Simulation summary

(0001)-oriented SnO₂ surface (P3₁21, no. 152), 10.4 Å thick layer
functional: HSE06+D3(BJ)
calculated lowest direct bandgap: 3.386 eV
lab value: bulk SnO2 (P42/mnm): optical gap = 3.63 eV (powder, diffuse reflectance)

(010)-oriented SiO₂ surface (Pna2₁, no. 33), 7.1 Å thick layer
functional: GGA-PBE
E_surf: 1.85 J/m^2
lab value: SiO2 (phase not stated): mean surface energy = 0.3 J/m²

W₂GeSi₃ (Amm2, no. 38)
functional: GGA-PBEsol
remark: doubtful
average DOS within approximately ±0.2 eV of the Fermi level: 0.121 states/eV per atom

InGaAl₂Sb₄ (P1, no. 1), Cd-on-In substitution (Cd_In), 1 out of 4
functional: DFT-LDA
remark: doubtful: it includes the strain energy of another functional's geometry
substitutional energy: 0.52 eV

(010)-oriented LaAsTe surface (Pnma, no. 62), 6.2 Å thick layer
functional: r²SCAN
average nearest-neighbour interatomic distance: 2.906 Å
height difference between the highest and lowest nuclei in the film: 4.357 Å
shortest interatomic distance: 2.506 Å

Mg₂Cu (Fddd, no. 70)
functional: r²SCAN
average DOS within approximately ±0.4 eV of the Fermi level: 0.310 states/eV per atom

ZrTiN (Cmmm, no. 65), O-on-N substitution (O_N) (next to 2 Ti and 4 Zr), x_O = 25%
functional: PW91
average DOS within approximately ±0.4 eV of the Fermi level: 0.565 states/eV per atom

Sb₂SeTe₂, As-on-Se substitution (As_Se) in a sheet, in-plane εxx = εyy = +1.2%, 1/7 substitution
functional: GGA-PBE
calculated largest spacing between adjacent energy levels near the Fermi level: 0.446 eV
calculated electronic gap between occupied and empty levels: 0.000 eV

(11-20)-oriented In₂Ga₃As₅ surface (R3m, no. 160), 8.2 Å thick layer
functional: GGA-PBE
electron affinity χ: 3.73 eV

rhombohedral SbI₃ (R-3, no. 148), two-dimensional crystal, 3 monolayers
functional: PBE+D3(BJ)
electron affinity χ: 3.93 eV

CaFe2P2 (I4/mmm), (101) surface, 3.6 Å film
functional: r²SCAN
remark: doubtful
vacuum work function: 4.64 eV

(11-20)-oriented GaAlBAs₃ surface (P3m1, no. 156), 7.7 Å thick layer
functional: GGA-PBE
electron affinity χ: 4.28 eV

(010)-oriented FeCu₄Al₅ surface (C2/m, no. 12), 8.0 Å thick layer
functional: GGA-PBEsol
average DOS within approximately ±0.2 eV of the Fermi level: 0.533 states/eV per atom
spin polarisation of the electronic states near the Fermi level: -22.66 %
max. atomic spin moment ms: 2.119 Bohr magnetons

Sr₂OS (R-3m, no. 166)
functional: DFT-LDA
calculated energy gap: 2.05 eV

(111)-oriented B32 LiZn surface, 3.6 Å thick layer
functional: DFT-LDA
remark: doubtful: it includes the strain energy of another functional's geometry
E_surf: 0.68 J/m^2

(110)-oriented L10 MnGa surface, 5.8 Å thick layer
functional: CHGNet 0.3.0 (machine-learned potential)
E_surf: 0.80 J/m^2